Simulation summary

Compound	Symmetry	Case	Method	Remark	Result	observed
Ga3As2Sb	I-4m2	In substituting for Ga (next to 4 As), 1 in 15	PBE+D3(BJ)	-	substitution energy 0.25 eV	-
GaAlPSb	R3m	Ge(Sb), 14.3% Ge substitution	DFT-PBEsol	-	N(E) within ~0.4 eV of EF 0.121 states/eV per atom	-
Zr2Ge2PCl	P4mm	-	DFT-PBE	-	a-axis lattice constant 3.695 Å; unit cell dimension c 8.113 Å	-
WMoS2Se2	Pm	2D sheet, 1-layer	PET-OMat-S+D3(BJ) (machine-learned potential)	-	energy of cleavage 0.55 J/m^2	-
gallium aluminum nitride (GaAlN2)	Pmc21	(010) facet, 11.0 Å thick layer	HSE06@PBE	-	IP 6.62 eV	-
yttrium indium nitride (YIn3N4)	Pm-3m	C(N) (next to 4 In and 2 Y), 1 out of 16	DFT-r2SCAN	-	N(E) within ~0.4 eV of EF 0.243 states/eV per atom	-
cubic AlF3	-	Vac(F)^{×}, calculated in a cell of 32 atoms	DFT-r2SCAN	-	largest local spin magnetic moment μ_spin 0.076 μ_B	-
theta-CuGa2 (001)	-	5.8 Å thick layer	DFT-PBEsol	-	electron work function 4.47 eV	-
SnPt3S2Se6	P3m1	As(Se) (site 6 of 6), 1 out of 24	PET-OMat-S (machine-learned potential)	doubtful: it includes the strain energy of another functional's geometry	substitution energy 0.46 eV	-
lithium rhodium silicide (LiRh2Si2)	P4/mbm	Li(Si)^{×}, calculated in a cell of 30 atoms	DFT-PBEsol	-	N(E) within ~0.4 eV of EF 0.247 states/eV per atom	-
KNaTaNbO6	Pmm2	-	MACE-MPA-0 (machine-learned potential)	doubtful: the cell and its end members may not have kept one structure	K2TaNbO6–Na2TaNbO6 mixing energy (P4mm endmembers as reference) 1.777 meV per atom	-
ZrO2	Pca21	-	DFT-PBEsol	-	a-axis lattice constant 5.257 Å; b-axis length 5.050 Å; unit cell dimension c 5.070 Å	a = 5.26, b = 5.068, c = 5.077 Å (diffraction, on the paper's own axes)
CoPtNi intermetallic	Imm2	(010) facet, 3.6 Å thick layer	DFT-PBE	-	magnetic moment 1.08 μB per atom	-
Ir4Pt2NiPdSi8	Cm	-	DFT-PBEsol	-	N(E) within ~0.4 eV of EF 0.215 states/eV per atom; Ir2PtPdSi4–Ir2PtNiSi4 mixing energy (Pm endmembers as reference) 0.924 meV per atom	-
C5Si	P3m1	Vac(C)^{×} (site 2 of 5), Si-rich limit, 54-atom supercell under +0.75% (0001) biaxial strain ({111} of the parent cubic lattice)	DFT-PBEsol	-	ΔEf 0.58 eV	-
rutile SnO2	P42/mnm	(001) surface, 8.0 Å film	DFT-PBEsol	-	nearest-neighbor distance averaged over all atoms 2.006 Å; vertical distance between the film's topmost and bottommost nuclei 6.646 Å; separation of the closest pair of atoms 1.965 Å	-
CuFeMn2O6	R3	neutral Fe-on-Cu antisite, 40-atom cell, from the pure elements	DFT-PBEsol	-	ΔEf -0.40 eV	-
indium antimonide (InSb)	-	(110) surface slab, thickness ≈ 11 Å	DFT-r2SCAN	-	CBM depth below vacuum 3.91 eV	-
Fe2AlB2	Cmmm	(100) surface, 4.3 Å film	DFT-r2SCAN	doubtful	electron work function 4.56 eV	-
theta-Al2O3	C2/m	-	DFT (LDA)	doubtful: it includes the strain energy of another functional's geometry	E_form -3.44 eV/atom	Al2O3 (phase not stated): formation enthalpy -1676 kJ/mol (298.15 K)
niobium tantalum silicide (NbTaSi2)	Pmm2	Ga(Si) (next to 2 Nb, 6 Si and 4 Ta), 25% Ga substitution	DFT-PBEsol	-	a-axis lattice constant 3.170 Å; b-axis length 4.114 Å; unit cell dimension c 4.854 Å; average bond length at the dopant site (12 nearest neighbors) 2.854 Å; volume change per atom 1.250 %	-
VGe2Sb	R3m	-	PET-MAD-S 1.6 (machine-learned potential)	-	c44 18.29 GPa	-
indium gallium aluminum nitride (InGaAl2N4)	Cm	(010) facet, 4.9 Å thick layer	DFT-PBE	-	surface energy γ 1.74 J/m^2	-
Hf2SSe3	Pm	2D sheet, 2 layers thick	HSE06@PBE	-	calculated Eg 1.39 eV	bulk Hf2SSe3 (alloy, P-3m1): band gap 1.35 eV (300 K, optical absorption edge)
Bi2Sb2S3Te3	-	2D sheet	DFT-HSE06	-	calculated largest Eg near the Fermi energy 1.158 eV; calculated electronic gap between occupied and empty levels 1.158 eV	-
Ti2Ru3RhAl2	I-4m2	neutral Rh vacancy, 32-atom cell	DFT-PBE	-	N(E) within ~0.4 eV of EF 0.430 states/eV per atom	-
W3Ti5Si6Ge2	Pmm2	-	DFT-r2SCAN	-	a-axis lattice constant 3.106 Å; b-axis length 7.958 Å; unit cell dimension c 9.714 Å	-
NbW2CN2	P3m1	Ta substituting for Nb, 1 in 4	DFT (LDA)	doubtful: it includes the strain energy of another functional's geometry	substitution energy 0.02 eV	-
WMoCuAl5 intermetallic	P4/mmm	-	PET-MAD-S 1.6 (machine-learned potential)	-	E_form -0.23 eV/atom	-
magnesium oxide (MgO)	P42/mnm	(100) facet, 13.9 Å thick layer	DFT-PBE	-	nearest-neighbor distance averaged over all atoms 1.934 Å; vertical distance between the film's topmost and bottommost nuclei 11.46 Å; separation of the closest pair of atoms 1.871 Å	-
indium gallium telluride (InGa5Te6)	Cm	2D sheet, 2 layers thick	PBE+D3(BJ)	-	CBM depth below vacuum 4.02 eV	-
Cu3Sn intermetallic	P63/mmc	-	DFT (LDA)	-	mean atomic volume 13.4 Å³ per atom	Cu3Sn (Cmcm): volume 14.29 Å³/atom (293 K, diffraction)